Simulation summary

Task: estimate the MACE-MPA-0 (machine-learned potential) result for BaPbSe2 (P6_3/mmc) (remark: without LO-TO splitting).
Answer: top zone-centre optical mode 175 cm^-1

Task: estimate the PBEsol result for Pb3HgSn2S6 (C2/m) (remark: without LO-TO splitting).
Answer: top zone-centre optical mode 270 cm^-1

Task: estimate the BEEF-vdW result for GeScSbSe (P3m1) (remark: without LO-TO splitting).
Answer: top zone-centre optical mode 279 cm^-1

Task: estimate the MACE-MPA-0 (machine-learned potential) result for MgRuGe2O6 (C2/m) (remark: without LO-TO splitting).
Answer: top zone-centre optical mode 651 cm^-1

Q: What does PET-MAD-S 1.6 (machine-learned potential) give for SrZrF6 (Fm-3m) (remark: without LO-TO splitting)?
A: The top zone-centre optical mode is 614 cm^-1.

Q: What does PBEsol give for MgLuNO (P4/mmm) (remark: without LO-TO splitting)?
A: The top zone-centre optical mode is 523 cm^-1.

Q: What does PBEsol give for NbW2Mo9 (Immm) (remark: without LO-TO splitting)?
A: The top zone-centre optical mode is 272 cm^-1.

Task: estimate the rev-vdW-DF2 result for CsIBr2 (P6_3/mmc) (remark: without LO-TO splitting).
Answer: top zone-centre optical mode 198 cm^-1

Q: What does r2SCAN give for MoP2 (C2/m) (under biaxial strain of -3% in the (001) plane) (remark: without LO-TO splitting)?
A: The top zone-centre optical mode is 510 cm^-1.

Task: estimate the PBEsol result for SnGeO4 (Cmmm) (remark: without LO-TO splitting).
Answer: top zone-centre optical mode 774 cm^-1

Q: What does PBEsol give for NbSi (Cmcm) (remark: without LO-TO splitting)?
A: The top zone-centre optical mode is 461 cm^-1.

Task: estimate the PBEsol result for CdBe5S5Se (P3m1) (remark: without LO-TO splitting).
Answer: top zone-centre optical mode 644 cm^-1

Task: estimate the r2SCAN result for C15 TiCr2 (under biaxial strain of +3% in the (001) plane) (remark: without LO-TO splitting).
Answer: top zone-centre optical mode 389 cm^-1

Task: estimate the PBEsol result for CaPtZn2 (P4/mmm) (remark: without LO-TO splitting).
Answer: top zone-centre optical mode 262 cm^-1

Task: estimate the revPBE0+SOC result for BeCuGaS3 (Cm) (constrained to the BeCuGaSe3 lattice) (remark: without LO-TO splitting).
Answer: top zone-centre optical mode 484 cm^-1

Task: estimate the MACE-MPA-0 (machine-learned potential) result for TaPt6Al (P4/mmm) (remark: without LO-TO splitting).
Answer: top zone-centre optical mode 227 cm^-1

Q: What does PBEsol give for Pt4ZnGe2 (P4/mmm) (remark: without LO-TO splitting)?
A: The top zone-centre optical mode is 242 cm^-1.

Q: What does r2SCAN+D4 give for sphalerite (ZnS) (+2% uniaxial deformation along [001], cell otherwise fixed) (remark: without LO-TO splitting)?
A: The top zone-centre optical mode is 271 cm^-1.
In experiments on unstrained ZnS (F-43m), the highest zone-centre phonon is 278 cm⁻¹ (at 16 K, by Raman scattering).

Q: What does MACE-MPA-0 (machine-learned potential) give for Nb8AsP7 (Cmm2) (+1.6% biaxial strain in the (010) plane) (remark: without LO-TO splitting)?
A: The top zone-centre optical mode is 272 cm^-1.

Q: What does r2SCAN give for YSbO4 (I4_1/amd) (remark: without LO-TO splitting)?
A: The top zone-centre optical mode is 823 cm^-1.

Q: What does PBEsol give for CaHfIr (P4/nmm) (remark: without LO-TO splitting)?
A: The top zone-centre optical mode is 189 cm^-1.

Q: What does PET-OMat-S (machine-learned potential) give for GaSn2 (C2/m) (remark: without LO-TO splitting)?
A: The top zone-centre optical mode is 116 cm^-1.

Q: What does N12 give for SrCu2Sn (R-3m) (remark: without LO-TO splitting)?
A: The top zone-centre optical mode is 196 cm^-1.

Task: estimate the SevenNet-l3i5+D3(BJ) (machine-learned potential) result for CsCl-type RbH (remark: without LO-TO splitting).
Answer: top zone-centre optical mode 336 cm^-1

Task: estimate the MACE-MPA-0 (machine-learned potential) result for PdAgN2 (R-3m) (remark: without LO-TO splitting).
Answer: top zone-centre optical mode 531 cm^-1

Task: estimate the PET-OMat-S (machine-learned potential) result for CaHfPt2 (P4/mmm) (remark: without LO-TO splitting).
Answer: top zone-centre optical mode 190 cm^-1

Q: What does HSE06 give for SrLiAs (P63/mmc) (remark: without LO-TO splitting)?
A: The top zone-centre optical mode is 388 cm^-1.

Task: estimate the r2SCAN result for GeTe2 (Fdd2) (remark: without LO-TO splitting).
Answer: top zone-centre optical mode 259 cm^-1

Q: What does PET-OMat-S (machine-learned potential) give for Mo2WRu3Ni6 (C2/m) (-2.4% biaxial strain in the (001) plane) (remark: without LO-TO splitting)?
A: The top zone-centre optical mode is 276 cm^-1.

Task: estimate the HSE06 result for MgIn2SnAs4 (I-42m) (+1% biaxial strain in the (001) plane) (remark: without LO-TO splitting).
Answer: top zone-centre optical mode 281 cm^-1

Task: estimate the r2SCAN result for AgAlS2 (P4_2/m) (remark: without LO-TO splitting).
Answer: top zone-centre optical mode 516 cm^-1

Q: What does r2SCAN give for Ca6MgCd3Al2 (I4mm) (remark: without LO-TO splitting)?
A: The top zone-centre optical mode is 220 cm^-1.